Task: estimate the self-consistent phonons (a learned potential corrected by r2SCAN, on DFT's structure as the potential relaxed it when warm) result for KNbS<sub>2</sub> (No. 11).
Answer: SCPH phonon free energy at 300 K using a machine-learned potential corrected to r2SCAN -3.0 meV per atom, V(300 K) from SCPH with an ML potential corrected to r²SCAN 20.93 Å³ per atom and σ^A (300 K, SCPH, r²SCAN-corrected ML potential) 0.21
In experiments on KNbS2 (P63/mmc), the volume is 19.65 Å³/atom (diffraction).